Calculated properties

RbTi₂NbBi₄ (space group C2/m, monoclinic)
functional: r2SCAN
density: 8.18 g/cm³
energy above competing phases: 14 meV/atom
cohesive energy: 3.51 eV/atom
states at Fermi level: 0.41 per eV per atom

As₂PTe₃I₃ (space group P31m, trigonal)
functional: r2SCAN, averaged at 300 K
mean hole mass: 0.56 mₑ

ZnCrO₄ (zinc chromate(VI)) (space group Cmcm, orthorhombic)
functional: r2SCAN+rVV10
remark: without LO-TO splitting
highest zone-center phonon frequency: 985 cm-1

B2 ScCd (space group Pm-3m)
functional: PBEsol, at 300 K with vibrations
volume at 300 K with vibrations by PBEsol: 21.43 Å³ per atom

TiTe (titanium(II) telluride) (space group P6₃/mmc, hexagonal)
functional: r2SCAN
largest atomic moment: 1.33 μB
magnetisation: 0.00 T
size of the spin polarisation at Fermi level: 0.0 %

CaCuTeI (space group P-3m1)
functional: HSE06+D3
calculated band gap: 2.43 eV

LiSn₃ (space group F4̄3m, cubic)
functional: r2SCAN
net magnetic moment: 0.00 μB/atom

MoIrSi (space group Pnma)
functional: r2SCAN
spin polarisation of the current, negative for the minority spin: 0.0 %
lowest plasma frequency of any direction: 1.39 eV
highest plasma frequency of any direction: 1.75 eV
resistivity times mean free path: 52.5 10⁻¹⁶ Ω m²
resistivity times mean free path, along the best axis: 38.2 10⁻¹⁶ Ω m²
resistivity times mean free path, along the worst axis: 66.5 10⁻¹⁶ Ω m²

NaLi₂TlCl₆ (space group C2/m, monoclinic)
functional: r2SCAN
electronic permittivity: 3.26

CsSnF₃ (cesium trifluorostannate) (space group R3c, rhombohedral)
functional: HSE06
calculated least direct gap: 4.76 eV

LiGeBr₃ (space group Pnma, orthorhombic)
functional: DD-r2SCANH with spin-orbit coupling
calculated band gap: 4.75 eV

La₃HfSb₅ (space group P6₃/mcm, hexagonal)
functional: PBEsol, Reuss's bound at 300 K
Reuss bulk modulus at 300 K by PBEsol: 65.5 GPa

LiLu2Pd3 (space group P4/mmm), wavelength: 633, thickness: 10
functional: PBEsol, from the optical spectrum
plasma energy of the free electrons: 5.09 eV

NaLi₃Zr₂N₄ (space group P3m1, trigonal)
functional: r2SCAN
electronic permittivity: 6.93
lowest optical vibration at Γ: 73 cm⁻¹
highest vibration at Γ, with the longitudinal shift: 690 cm⁻¹
lowest polar vibration: 73 cm⁻¹
static birefringence: 3.23

glaserite-type Tl2MoO4 (space group P-3m1)
functional: r2SCAN
density-of-states mass of the electrons: 5.60 mₑ
electron mass in the lightest direction: 1.42 mₑ
electron mass in the heaviest direction: 2.88 mₑ
electrons' distance to the next band at their edge: 0.52 eV
density-of-states mass of the holes: 4.10 mₑ
hole mass in the lightest direction: 1.50 mₑ

BaPbLaF₇ (space group Imm2, orthorhombic)
functional: r2SCAN
density: 6.44 g/cm³
energy above competing phases: 39 meV/atom
cohesive energy: 5.29 eV/atom

SrHF (strontium hydride fluoride) (space group P6̄2m, hexagonal)
functional: r2SCAN, Reuss's bound at 300 K
Reuss bulk modulus at 300 K by r2SCAN: 54 GPa

SrPdN (space group P4₂/mmc, tetragonal)
functional: PBEsol
calculated band gap: 0.00 eV

SnBrF (space group Aem2, orthorhombic)
functional: r2SCAN
density: 4.90 g/cm³
energy above competing phases: 20 meV/atom
cohesive energy: 3.44 eV/atom

HfTi₂N (space group Cmmm, orthorhombic)
functional: PBEsol, fully quasi-harmonic
mean linear thermal expansion at 300 K in the full quasi-harmonic approximation by PBEsol: 6.0 10⁻⁶/K

L12 NbZn3 (space group Pm-3m)
functional: r2SCAN
density: 8.08 g/cm³
energy above competing phases: -25 meV/atom
cohesive energy: 2.91 eV/atom
states at Fermi level: 0.32 per eV per atom

Na3RhSi (space group P4/nmm)
functional: r2SCAN
share of sunlight that a flat surface absorbs: 38 %
plasmonic quality −ε1/ε2 at 633 nm: 0.88
reflectance at 633 nm: 61 %
transmittance of daylight through a film 10 nm thick: 55 %
contrast of the reflectance between polarisations at 633 nm: 2 points
mean ε2 of the transitions between bands from 800 to 2500 nm: 21.6

BiInSe₂ (space group R3̄m, rhombohedral)
functional: r2SCAN+rVV10
net magnetic moment: 0.00 μB/atom

Sn2WO5 (space group C2/m)
functional: HSE06
calculated band gap: 3.03 eV

KBF₄ (potassium borofluoride) (space group F4̄3m, cubic)
functional: r2SCAN
calculated band gap: 7.96 eV

Li₆PbSi (space group R3̄m, rhombohedral)
functional: r2SCAN
calculated band gap: 0.00 eV

Ag₃AuBr₄ (space group Pm3̄m, cubic)
functional: r2SCAN+rVV10
net magnetic moment: 0.00 μB/atom

Zr₄CN₃ (space group P4/mmm, tetragonal)
functional: PBEsol
logarithmic mean energy of the phonons that couple: 33.9 meV
London penetration depth without defects: 35 nm
coherence length without defects: 125 nm
spread of the superconducting gap over the Fermi surface: 53 %
product of λ and the phonons' mean square energy: 1137 meV²

ThMgIr (space group P6̄2m, hexagonal)
functional: r2SCAN
volume: 21.8 Å³/atom

KPb(CO₃)F (space group P6̄m2, hexagonal)
functional: r2SCAN
volume: 16.7 Å³/atom

Rb2UTiO6 (space group R3m)
functional: r2SCAN
density: 6.58 g/cm³
energy above competing phases: 78 meV/atom
cohesive energy: 5.79 eV/atom

CsCrBr₃ (caesium chromium tribromide) (space group C2/c, monoclinic)
functional: r2SCAN+rVV10
volume: 31.3 Å³/atom
lab value: CsCrBr3 (P63mc): volume 32.44 Å³/atom (diffraction)